Computed values

With r2SCAN meta-GGA, we obtain for RbTaBr3 (P63/mmc) a ρ of 5.575 g/cm3, an average nearest-neighbor distance of 2.869 Å, an a-axis lattice constant of 8.117 Å, a unit-cell parameter c of 5.284 Å and a mean distance between the tantalum site and the 6 closest atoms of 2.704 Å. With PBEsol0, we obtain for Ba₃SSe₂ (No. 164) (+1% biaxial strain in the (11-20) plane) a calculated band gap E_g of 3.43 eV. With B3LYP, we obtain for YbOCl (No. 166) (remark: 4f levels left out) a calculated smallest direct gap of 6.950 eV. With PBEsol+SOC, we obtain for FeCo₂PtNi₄ (No. 47) an electronic DOS in a window of about ±0.2 eV centered on the Fermi energy of 1.128 states/eV per atom, a maximum site-projected spin moment of 2.705 Bohr magnetons and a highest atom-resolved orbital moment m_L in absolute value of 0.102 Bohr magnetons. With DFT (PBEsol), we obtain for tetragonal CaTiO₃ perovskite an average volume per atom of 11.1 Å³/atom. When CaTiO3 (I4/mcm) is measured, the volume is 11.76 Å³/atom (298 K, diffraction). With PET-MAD-S 1.6 (machine-learned potential), we obtain for BeCu₂SnTe₄ (No. 82) an enthalpy of formation of -0.25 eV atom⁻¹. Calculations on Mg₂SiO₄ (No. 139) with MACE-MPA-0 (machine-learned potential) yield an average volume per atom of 9.4 Å³/atom. In the lab, Mg2SiO4 (Pnma) shows a volume of 10.36 Å³/atom (295 K, diffraction). With DFT (PBEsol), we obtain for NaAg₂AlF₆ (No. 225) a calculated smallest direct gap of 2.417 eV. Calculations on Ta₂Nb₂CrN₅ (No. 187) with r2SCAN meta-GGA yield a calculated band gap E_g of 0.00 eV. Calculations on Fe₃Pd₅ (No. 65) (spins alternating (100) planes) with PBEsol+SOC yield an electronic DOS in a window of about ±0.4 eV centered on the Fermi energy of 0.975 states/eV per atom, a maximum site-projected spin moment of 3.155 Bohr magnetons and a highest atom-resolved orbital moment m_L in absolute value of 0.058 Bohr magnetons. Calculations on SrScAlSe₄ (No. 125) with HSE06 hybrid DFT yield a calculated band gap E_g of 3.49 eV. With PBE0, we obtain for Ge2N2O (Cmc21) a calculated band gap E_g of 5.24 eV. Calculations on ZnAl₂SnN₄ (No. 6) with PET-OMAD-S (machine-learned potential) yield an enthalpy of formation of -0.72 eV atom⁻¹. With rev-vdW-DF2, we obtain for SnV₂S₅Te (No. 156) a magnetization M of 0.15 μB/atom. Calculations on Ti3NbO8 (Cmmm) with MGGAC yield an electronic DOS in a window of about ±0.4 eV centered on the Fermi energy of 0.551 states/eV per atom, a degree of spin polarisation around E_F of 67.77 % and a maximum site-projected spin moment of 0.406 Bohr magnetons. Calculations on TiFe₂Ga (No. 225) (+1.5% biaxial strain in the (001) plane, other dimensions held) with PBEsol+DMFT yield a maximum dynamically screened moment of a d shell in the paramagnetic state of 0.509 Bohr magnetons, a largest unscreened (instantaneous) d-shell local moment of 1.794 Bohr magnetons and a m*/m_band of 1.639. Calculations on Y₃Ru₂In (No. 123) with PET-OMat-S (machine-learned potential) yield a compression modulus of 83 GPa. Calculations on ordered Ga₀.₅Al₀.₅As (No. 26) with vdW-DF3-opt2 yield a calculated band gap E_g of 0.81 eV. Calculations on Ba₄Cu (No. 43) with DFT (PBEsol) yield an average volume per atom of 50.2 Å³/atom. Calculations on LiCN (No. 9) (at 0.5 GPa) with DFT (PBEsol) yield an average volume per atom of 13.8 Å³/atom. Measurements on LiCN (Pnma) at ambient pressure find a volume of 17.69 Å³/atom (diffraction). With r2SCAN+rVV10, we obtain for HfSn₂S₆ (No. 162) an average volume per atom of 23.1 Å³/atom. With HSE06+D3(BJ), we obtain for GaBiS (C2/m) a calculated band gap E_g of 0.62 eV. Calculations on TaPt2Ni (I-4m2) with DFT (PBEsol) yield an average volume per atom of 14.3 Å³/atom. With OFR2, we obtain for Pt₇Ni₄ (No. 2) (+2% biaxial strain in the (010) plane) a magnetization M of 0.48 μB/atom.